Q: What does DD-r²SCANH give for a neutral F vacancy (site 2 of 3) in Ruddlesden-Popper K3Ni2F7 (24-atom cell) (remark: not the ground state)?
A: The theoretical highest occupied to lowest unoccupied eigenvalue gap is 3.561 eV, the total spin magnetic moment of the cell is 7 Bohr magnetons and the largest local magnetic moment (spin contribution) is 1.862 Bohr magnetons.

Task: estimate the LDA result for a neutral Al vacancy (site 4 of 4) in trigonal InGaAl4P6 (space group P3m1) (48-atom cell, from the pure elements) (remark: doubtful: it includes the strain energy of another functional's geometry).
Answer: ΔEf 4.92 eV

Task: estimate the HSE result for the (100) surface plane of tetragonal NbMo (space group P4/nmm) (6.8 Å film).
Answer: theoretical energy gap 0.00 eV

Task: estimate the GGA-PBEsol result for the (111) surface plane of vacancy-ordered double perovskite cesium zirconium chloride (12.0 Å film).
Answer: theoretical energy gap 3.72 eV
When Cs2ZrCl6 (Fm-3m) is measured, the optical gap is 4.77 eV (nanostructure, UV-visible absorption onset).

Task: estimate the PET-OMat-S (machine-learned potential) result for the (110) surface plane of tetragonal Zr3Se (space group I-4) (7.8 Å film).
Answer: specific surface energy 1.18 J/m2

Task: estimate the GGA-PBEsol result for Ni incorporated on the Zn sublattice (site 2 of 3) in monoclinic Y6Zn5Sn (space group C2/m) (1 in 10).
Answer: substitutional energy 0.12 eV

Task: estimate the GGA-PBEsol result for the (11-20) surface plane of rhombohedral InGa3N2Sb2 (space group R3m) (7.6 Å film).
Answer: E_vac − E_CBM 4.43 eV

Task: estimate the r²SCAN result for a neutral Ir vacancy (4-fold site) in tetragonal Sr2Ir3AgGa4 (space group P-4m2) (30-atom cell, from the pure elements).
Answer: ΔEf 1.15 eV

Task: estimate the r²SCAN result for Zn incorporated on the Al sublattice (4-fold site) in orthorhombic Y2Cu4GaAl3 (space group C222) (1 in 9).
Answer: lattice parameter along the a axis 5.807 Å, lattice constant b 5.851 Å, c lattice constant 9.997 Å, mean distance between the dopant and its 4 nearest neighbours 2.450 Å and relative change in volume per atom -0.137 %

Task: estimate the LAK result for neutral antisite Zr on the Mg sublattice in cubic MgZr3O (space group Pm-3m) (35-atom cell).
Answer: theoretical highest occupied to lowest unoccupied eigenvalue gap 0.000 eV

Task: estimate the HSE result for As substituting for Se in NaHSe (space group Ama2) (1 in 16).
Answer: lattice parameter along the a axis 7.535 Å, lattice constant b 6.553 Å, c lattice constant 6.277 Å, average nearest-neighbor distance at the doped site 1.528 Å and relative change in volume per atom 0.840 %

Task: estimate the vdW-DF2 result for Sb incorporated on the S sublattice in monoclinic CuBSSe (space group Cc) (1 in 10) (remark: doubtful).
Answer: total spin magnetic moment of the cell 0.318 Bohr magnetons and largest local magnetic moment (spin contribution) 0.103 Bohr magnetons